DFT results

formula  symmetry  case  expt.  method  remark  result
Pd2SrSi2  P4/nmm  -  -  GGA-PBEsol  -  average volume per atom 18.1 Å^3/atom
B2 RuTi  -  -1.5% strain applied along the [111] axis  -  GGA-PBEsol  doubtful: two programs disagree under PBEsol  index of refraction at 589 nm 5.665; imaginary refractive index (193 nm) 2.886
hexagonal diamond Si  P63/mmc  -  -  r²SCAN  -  minimum optical phonon frequency ω_min at the Γ point (imaginary modes negative) 109.5 1/cm
hcp Ni  P63/mmc  -1.5% uniaxial strain along [0001]  -  PET-OMat-S (machine-learned potential)  -  strain energy 2.280 meV atom⁻¹; applied uniaxial stress (σ > 0 for tension) -4.497 GPa
marcasite FeS2  -  -  -  PBE0  -  calculated energy band gap 2.88 eV
SnGe12Pb3  Pm  -  -  r²SCAN  -  average volume per atom 26.8 Å^3/atom
CoTlCl3  P63/mmc  moments alternating up-down-up-down  -  PBEsol+SOC  -  magnetization M 0.00 μB/atom
MgRbP  P4/nmm  -  -  PET-OMAD-S (machine-learned potential)  -  average volume per atom 26.2 Å^3/atom
Sn2CrHf6  P-62m  biaxial ε_∥ = +1.2%, (10-10) plane  -  GGA-PBEsol  -  average volume per atom 20.5 Å^3/atom
C40 VSi2  P6422  -  C33 422.3 GPa (experimental value quoted from Chu et al. 1996), C44 135.7 GPa (experimental value quoted from Chu et al. 1996), Poisson's ratio 0.158 (single crystal, Hill average of measured single-crystal elastic constants), longitudinal speed of sound 8.76 km/s (by ultrasonic measurement), transverse speed of sound 5.54 km/s (by ultrasonic measurement), Debye temperature 665 K (calorimetric, low-temperature specific heat)  GGA-PBEsol  -  elastic stiffness c33 467.4 GPa; elastic stiffness c44 140.1 GPa; Poisson's ratio from the Hill-averaged bulk and shear moduli 0.172; speed of sound (longitudinal, polycrystalline) 9.145 km/s; polycrystalline transverse sound velocity 5.753 km/s; elastic-constant Debye temperature T_D 813.5 K
AlNbTiC  P-3m1  P-3m1-type order, 17% pairs of dissimilar atoms  -  r²SCAN  -  density of states within about 0.4 eV of the Fermi energy 0.345 states/eV per atom; relative energy vs. the P-3m1 ordering with 0% heteroatomic pairs -8.780 meV atom⁻¹
TaCsBr3  P63/mmc  -  -  r²SCAN  -  formation energy per atom -1.22 eV atom⁻¹
NiPt5Fe6  Immm  +2% biaxial strain parallel to (100), zero out-of-plane strain  -  SevenNet-0 (machine-learned potential)  -  strain energy 10.41 meV atom⁻¹; average in-plane stress (tensile positive) 6.304 GPa
Lu5Se4P  I4/mmm  -  -  WC  -  calculated energy band gap 0.00 eV
CuNiRu  Imm2  -  -  r²SCAN  -  cell length a 2.528 angstrom; unit cell dimension b 3.637 angstrom; cell parameter along the c axis 7.799 angstrom; calculated density 10.34 g/cm³; mean NN distance 2.528 angstrom; shortest Cu nearest-neighbour distance 2.528 angstrom
Hf2Ti2SnS10  C2/m  -  -  r²SCAN+D3(BJ)  -  average volume per atom 21.2 Å^3/atom
Ni5Co4Cu3  Pmm2  at 5 gigapascals  -  r²SCAN  -  density of states within about 0.4 eV of the Fermi energy 0.916 states/eV per atom; spin polarization near the Fermi level -68.43 %; highest spin magnetic moment among all atomic sites 1.990 Bohr magnetons
Bi2SO5  P1  at 7.5 gigapascals  -  r²SCAN  -  average volume per atom 12.9 Å^3/atom
PdZrSr2O6  Fm-3m  -  -  GGA-PBEsol  without LO-TO splitting  ω_max(Γ) 813 1/cm
NiPd4Fe4  I4/mmm  -  -  MACE-MPA-0 (machine-learned potential)  -  G_H 61.64 GPa; E_VRH 163.9 GPa; elastic stiffness c11 260.8 GPa; elastic stiffness c12 92.60 GPa; elastic stiffness c13 141.8 GPa; elastic stiffness c33 179.3 GPa
ordered ZnS0.75Te0.25  R3m  at 6 gigapascals  -  HSE  -  average volume per atom 20.4 Å^3/atom
AmP  R-3m  -  -  SCAN+rVV10  not the ground state; doubtful: it includes the strain energy of another functional's geometry  formation energy per atom -1.31 eV atom⁻¹
TiHfCa3O7  I4mm  at 16 gigapascals  -  GGA-PBEsol  -  calculated energy band gap 1.87 eV
Zn2GeSiN4  I-4  -  -  r²SCAN  -  electron effective mass 0.26 m₀